Calculated properties

compound, space group, theory, volume [Å³/atom], lab value
AgP2, P21/c, r2SCAN meta-GGA, 19, volume 18.76 Å³/atom (diffraction)
AsH3, P213, r²SCAN+D4, 15, -
Rh2Te, Pnma, DFT (PBE), 17, -
La2Au7Sb3, R32, r2SCAN meta-GGA, 23, -
Ba3SrB8O16, P2, r²SCAN+rVV10, 13, -
Sr2Si, P4/nmm, DFT (PBE), 35, Sr2Si (Pnma): volume 33.35 Å³/atom (diffraction)
Sc4Pt7Ga6, R-3m, r2SCAN meta-GGA, 18, -
CsFe2O4, P-1, r²SCAN+U, 15, -
Rb2HgPtCl6, I4/mmm, r2SCAN meta-GGA, 30, -
NdTcB2O8, P-1, r²SCAN+rVV10, 14, -
breithauptite (NiSb), -, DFT (PBE), 18, volume 17.28 Å³/atom (diffraction)
Sc2RuB6, Pmma, DFT (PBE), 10, -
Cu4TiS4, I-42m, r²SCANh, 17, -
Na4Co2Ge3O10, C2/m, r²SCAN+U, 11, -
Hg2GeTe4, I-4, r²SCAN+rVV10, 33, -
LuCl3, C2/m, r2SCAN meta-GGA, 30, -
Pd5Ag2ZnSn2, I4/m, r2SCAN meta-GGA, 16, -
K2MnO3, C2/c, r²SCAN+U, 15, -
jacutingaite (HgPt2Se3), -, r²SCAN+rVV10, 21, HgPt2Se3 (C2/m): volume 23.82 Å³/atom (diffraction)
YAlO3, R-3c, r2SCAN meta-GGA, 10, YAlO3 (P63/mmc): volume 12.34 Å³/atom (diffraction)
MgSiF6, P312, r²SCAN0, 13, -
rock-salt CoO, Fm-3m, HSE06 hybrid DFT, 10, volume 9.65 Å³/atom (diffraction)
ThUHg6, P-3m1, DFT (PBE), 25, -
TaVRu2, P4/mmm, DFT (PBE), 15, -